1. ordered SnSe<sub>0.75</sub>S<sub>1.25</sub> (space group #8), ε<sub>biax</sub> = +0.75% in the (001) plane: PBE+D3(BJ) atomic volume 23.9 Å^3/atom
2. ordered Mg<sub>0.5</sub>Cd<sub>0.25</sub>Zn<sub>0.25</sub>O (space group #160): PET-OMat-S (machine-learned potential) atomic volume 10.8 Å^3/atom
3. NiTi<sub>2</sub> (space group #227), at 4.5 GPa: PBEsol (remark: doubtful: the cell may not be fully relaxed) atomic volume 14.0 Å^3/atom; vs experimental value: NiTi2 (Fd-3m) at ambient pressure: volume 15.11 Å³/atom (diffraction)
4. GaLuO<sub>3</sub> (space group #156), ε<sub>biax</sub> = -1.2% in the (0001) plane: PBEsol (remark: doubtful) atomic volume 11.9 Å^3/atom